Computed values

GaGe (F-43m, cubic) by MACE-MPA-0 (machine-learned potential) => volume 24 Å³/atom
AgCuAl (P3m1) by PW91 => volume 15 Å³/atom
Co3Rh3W2 (Amm2, orthorhombic), uniaxial strain ε = +3% along [001] by GGA-PBEsol => volume 13 Å³/atom
α-CsPbI3 (Pm-3m) by GGA-PBEsol => volume 49 Å³/atom; vs experiment: CsPbI3 (Pnma): volume 47.46 Å³/atom (295 K, diffraction)
NbNaO3 (R3m, rhombohedral), ε_biax = +2.4% in the (0001) plane by GGA-PBE => volume 13 Å³/atom; vs experiment: unstrained NbNaO3 (Pbcm): volume 11.89 Å³/atom (diffraction)
brookite TiO2, ε_biax = -0.5% in the (001) plane by SevenNet-0 (machine-learned potential) => volume 11 Å³/atom; vs experiment: unstrained TiO2 (Pbca): volume 10.72 Å³/atom (diffraction)
WSSe (P-3m1), +2% uniaxial strain along [11-20] by SevenNet-0+D3(BJ) (machine-learned potential) => volume 19 Å³/atom
CuPt-ordered InP0.5As0.5 (R3m, rhombohedral) by SevenNet-l3i5 (machine-learned potential) => volume 28 Å³/atom
CoAu2CuSn4 (P2/m), +0.75% uniaxial strain along [001] by SevenNet-l3i5 (machine-learned potential) => volume 21 Å³/atom
ordered SnSe0.75Te0.25 (P4mm, tetragonal) by DFT-LDA => volume 27 Å³/atom
NiPtCo2Fe2 (P4mm, tetragonal), ε_biax = -1.2% in the (001) plane by GGA-PBE => volume 12 Å³/atom
AlCo2Nb (P4/mmm, tetragonal) by SevenNet-0 (machine-learned potential) => volume 13 Å³/atom